{"compound": "cubic LaSnAlTiO6", "space_group": "F-43m", "method": "GGA-PBEsol", "mean electron effective mass [m_e]": 1.35}
{"compound": "trigonal GaAlN2", "space_group": "P3m1", "method": "PBEsol0", "computed smallest direct gap [eV]": 4.795}
{"compound": "monoclinic HfTi3O8", "space_group": "Pm", "system": "-2% biaxial strain in the (001) plane", "method": "GGA-PBE", "remark": "doubtful", "hole mass (harmonic mean over directions) [m_e]": 3.920}
{"compound": "ZrHf2C3", "space_group": "P-3m1", "method": "GGA-PBE", "density of states within about 0.2 eV of the Fermi level [states/eV per atom]": 0.142}
{"compound": "SnSi3", "space_group": "P3m1", "system": "+1.6% uniaxial strain along [11-20]", "method": "WC", "remark": "doubtful: it includes the strain energy of another functional's geometry", "energy relative to the unstrained cell [meV/atom]": 0.550}
{"compound": "orthorhombic ZrSi3O8", "space_group": "Fmm2", "method": "HSE06@PBE", "computed band gap [eV]": 6.53}
{"compound": "hexagonal MoSSe", "space_group": "P63mc", "system": "+2.25% biaxial strain in the (0001) plane, other dimensions held", "method": "HSE06@PBE", "computed band gap [eV]": 1.12, "experimental value": "MoSSe (P3m1): optical gap 1.78 eV (film, 1 layer, 0 K, photoluminescence of the neutral exciton)"}
{"compound": "Sc3NiBC3", "space_group": "Cm", "method": "SevenNet-0 (machine-learned potential)", "lowest optical phonon at the zone centre (negative if imaginary) [cm⁻¹]": 125.1}
{"compound": "tetragonal sodium lanthanum oxide", "space_group": "I41/amd", "method": "GGA-PBE", "density [g/cm³]": 4.812, "mean distance to the nearest neighbour [Å]": 2.443, "lattice constant a [Å]": 4.817, "lattice constant c [Å]": 11.53, "mean distance from the La site to its 6 nearest neighbours [Å]": 2.453, "experimental value": "a = 4.8, c = 11.29 Å (α-LiFeO2 type)"}
{"compound": "SnWO5", "space_group": "Pc", "method": "GGA-PBE", "volume [Å³/atom]": 14.2}
{"compound": "hexagonal lead selenide", "space_group": "P63/mmc", "method": "rev-vdW-DF2", "density of states within about 0.2 eV of the Fermi level [states/eV per atom]": 0.033, "energy relative to the Cmcm structure [meV/atom]": 9.06}
{"compound": "NbTiN2", "space_group": "P-6m2", "system": "on the lattice of HfTiN2", "method": "GGA-PBE", "density of states within about 0.2 eV of the Fermi level [states/eV per atom]": 0.565, "mean Fermi velocity [10⁵ m/s]": 3.428}
{"compound": "Sn2GeSi", "space_group": "Pmm2", "method": "PET-OMat-S (machine-learned potential)", "lowest optical phonon at the zone centre (negative if imaginary) [cm⁻¹]": 57.63}
{"compound": "tetragonal Ba2HgZnO4", "space_group": "P4/mmm", "method": "MACE-MPA-0 (machine-learned potential)", "formation energy [eV/atom]": -1.87}
{"compound": "ScPbPBr2", "space_group": "P-6m2", "method": "rVV10", "computed smallest direct gap [eV]": 0.956}
{"compound": "RbO4Cl", "space_group": "F-43m", "system": "+1.2% biaxial strain in the (001) plane", "method": "PET-OMAD-S (machine-learned potential)", "energy relative to the unstrained cell [meV/atom]": 0.305, "mean in-plane stress, positive in tension [GPa]": 0.215}
{"compound": "rock-salt lead sulfide", "method": "PET-OMat-S (machine-learned potential)", "volume [Å³/atom]": 27.0, "experimental value": "volume 26.15 Å³/atom (diffraction)"}
{"compound": "tetragonal LuSi2TaO8", "space_group": "I-4m2", "method": "LAK", "remark": "doubtful", "hole mass (harmonic mean over directions) [m_e]": 2.532}
{"compound": "Na9Sn4", "space_group": "Cmcm", "method": "PET-OMat-S (machine-learned potential)", "volume [Å³/atom]": 28.9, "experimental value": "volume 28.99 Å³/atom (diffraction)"}
{"compound": "cubic Cs2LuAgI6", "space_group": "Fm-3m", "system": "+2.25% shear strain between [110] and [001]", "method": "HSE06@PBE", "computed smallest direct gap [eV]": 3.231}
{"compound": "trigonal AuCuSn2", "space_group": "P-3m1", "system": "+1.2% uniaxial strain along [0001]", "method": "GGA-PBE", "density of states within about 0.2 eV of the Fermi level [states/eV per atom]": 0.325, "mean Fermi velocity [10⁵ m/s]": 11.63}
{"compound": "tetragonal BiSc2InN4", "space_group": "P4/mmm", "method": "GGA-PBE", "formation energy [eV/atom]": -0.51}
{"compound": "monoclinic PdNi3Si4", "space_group": "Pm", "system": "+0.75% biaxial strain in the (100) plane", "method": "vdW-DF", "density of states within about 0.2 eV of the Fermi level [states/eV per atom]": 0.288}
{"compound": "zircon-type scandium phosphate", "system": "-1% biaxial strain in the (001) plane", "method": "GGA-PBEsol", "strain normal to the (001) plane [%]": 0.632}